Calculated properties

compound & symmetry & theory & remark & result & expt. \\
\hline
YFe2 & Fd-3m & DFT-r2SCAN & doubtful & softest optical mode frequency at q = 0 (negative if unstable) 142.5 cm⁻¹ & - \\
PtAu & R-3m & DFT-PBEsol & - & density of states within about 0.2 eV of the Fermi energy 0.608 states/eV per atom; mean Fermi velocity ⟨v$_{F}$⟩ 6.290 10⁵ m/s & - \\
Nb1 Pt2 S8 Ti1 & C2/m, No. 12 & r²SCAN+rVV10 & - & formation enthalpy -1.0 eV/atom & - \\
Ba1 Ca2 Mg1 O8 Si2 & P$\bar{3}$m1, No. 164 & DFT-PBEsol & - & V/N 12 Å³/atom & Ba1 Ca2 Mg1 O8 Si2 (P-3): volume = 12.38 Å³/atom (diffraction) \\